Q: What does r²SCAN, with faces that PET-OMat relaxed and DFT didn't give for UMg2Rh2 (I4/mmm) (face: (0 0 1))?
A: The energy of formation for a particle size of 5 nm, from surface slabs optimised solely by an ML potential is -0.357 eV atom⁻¹.

Q: What does r²SCAN+D4 give for the (001) surface of ThNCl (P4/nmm)?
A: The IP is 6.03 eV.

Task: estimate the r²SCAN+rVV10 result for a (100) slab of F2 Te1 Th1 (P21/m).
Answer: ionisation energy I at the semilocal level 4.74 eV and semi-local DFT electron affinity (EA) 2.98 eV

Q: What does DFT (r2SCAN) give for the (10-10) surface of Rh7B3 (P63mc)?
A: The work function Φ is 4.77 eV.

Q: What does PBEsol give for Si: silicon with 2 Si and 1 Sn added, structure 23d033?
A: The net change in energy since the start is -0.93 eV.

Q: What does PET-OMat, on slabs that it relaxed and DFT didn't give for MoAlB4 (P-3m1)?
A: The weighted surface energy of the Wulff shape (slabs relaxed by MLIP only) is 1.44 J/m2, the area fraction of the dominant facet family in the Wulff shape (slabs relaxed by MLIP only) is 43 %, the flatness of the Wulff polyhedron from surface slabs optimised solely by an ML potential is 1.89, the Wulff shape elongation (slabs relaxed with an MLIP only) is 1 and the Wulff particle sphericity Ψ (slabs relaxed by MLFF only) is 0.86.

Task: estimate the DFT (r2SCAN) result for CaPd6Cd (Pmma).
Answer: net magnetic moment μ 0.00 μ_B/atom

Q: What does PBE-D4 give for Cu at the Ga site of silica chabazite containing 1 Ge?
A: The E_bind(CO) is 151 kJ/mol, the E_bind(N2) is 72.3 kJ/mol, the E_bind(CO2) is 41.3 kJ/mol and the limiting pore diameter is 3.1 Å.

Q: What does DFT (r2SCAN) give for intermetallic Pr2ScPt2 (C2/m) (remark: 4f moments left out)?
A: The net magnetic moment μ is 0.07 μ_B/atom.

Q: What does DFT (r2SCAN) give for KNaSO4 (P3m1)?
A: The net magnetic moment μ is 0.00 μ_B/atom.

Q: What does r²SCAN+rVV10 give for cerium hafnium oxide (CeHf2O6) (Pmmn)?
A: The ΔEf is -3.75 eV atom⁻¹.

Task: estimate the PBEsol result for Ru: the Ru(0001) surface with 1 O, 2 Ru and 1 H added, structure 508aac.
Answer: net change in energy since the start -0.61 eV

Task: estimate the DFT (r2SCAN) result for intermetallic MnCu5Be2 (I4/mmm).
Answer: computed Eg 0.00 eV

Q: What does r²SCAN+rVV10 give for Ca4Bi2Te (I-42d)?
A: The net magnetic moment μ is 0.00 μ_B/atom.

Task: estimate the r²SCAN+rVV10 result for RbK3Se4 (C2).
Answer: ρ 3.17 g/cm³, decomposition energy (negative if stable) 30 meV/atom and E_coh 2.88 eV atom⁻¹

Q: What does DFT (r2SCAN) give for LaPtIn (P-62m)?
A: The ΔEf is -1.10 eV atom⁻¹.

Q: What does DFT (PBEsol) give for GaIn3P4/GaAs (cation first, ε = +2.5% in GaAs)?
A: The absolute barrier strain is 0.581 %.

Q: What does DFT (r2SCAN) give for BiCdSbO6 (P312)?
A: The mean atomic volume is 13.5 Å³ per atom.

Task: estimate the DFT (r2SCAN) result for radium lanthanum tantalum oxide (Ra2LaTaO6) (I4/m).
Answer: decomposition energy (negative if stable) -46 meV/atom

Task: estimate the r²SCAN result for BAs, doped with 10^19.7 cm⁻³ Be, grown at 850 °C with anion share 0.6 (remark: an upper limit).
Answer: log10 of the compensating charge density in e/cm³ 12

Task: estimate the PBEsol result for AlN: AlN with 2 C and 1 H added, structure 6a9b14.
Answer: net change in energy since the start 2.76 eV

Task: estimate the DFT (r2SCAN) result for a (0001) slab of intermetallic CsBa2PtAg5 (P-6m2) (same orientation, cut at a different position).
Answer: E_surf 0.41 J/m2

Q: What does r²SCAN+rVV10 give for BeCN2 (Pbcm)?
A: The ΔEf is -0.63 eV atom⁻¹.

Task: estimate the DFT (r2SCAN) result for magnesium molybdenum sulfide (MgMo6S8) (P-1).
Answer: computed Eg 0.00 eV
As measured, MgMo6S8 (Chevrel, R-3) has a band gap of 0 eV (a metal, no gap).

Q: What does r²SCAN give for sodium-doped SnS with a dopant concentration of 10^18.4 cm⁻³, grown at 300 °C and anion share 1 (remark: in holes, at the solubility limit)?
A: The doping limit in cm⁻³ (log10) is 20.09.

Q: What does DFT (PBEsol) give for samarium nickel germanide (SmNiGe) (Pnma)?
A: The mean atomic volume is 17.9 Å³ per atom.

Task: estimate the r²SCAN+rVV10 result for potassium nitride (KN3) (R-3m).
Answer: net magnetic moment μ 0.00 μ_B/atom

Task: estimate the a hybrid's calculation of manganese's light (HSE06 ΔSCF on r²SCAN+U's structure, scaled to measurement) result for Al1 B1 Mg1 O4 (Pnma).
Answer: Mn²⁺ emission energy 1.84 eV

Task: estimate the DFT (PBE) result for the (0001) surface of CsTh3As4 (R-3m).
Answer: E_surf 0.32 J/m2

Task: estimate the r²SCAN ΔSCF with a full core hole result for Cl–Si(O)(O)–S–Si–OH dimers at −2% strain.
Answer: shift of the oxygen 1s core level -0.07 eV and Si 2p chemical shift for the right-hand atom 1.35 eV

Task: estimate the r²SCAN+rVV10 result for the (100) surface of Ba3BiO (Pm-3m).
Answer: E_surf 0.46 J/m2

Task: estimate the r²SCAN+rVV10 result for cesium copper oxide (CsCuO) (Cmcm).
Answer: computed direct band gap 1.19 eV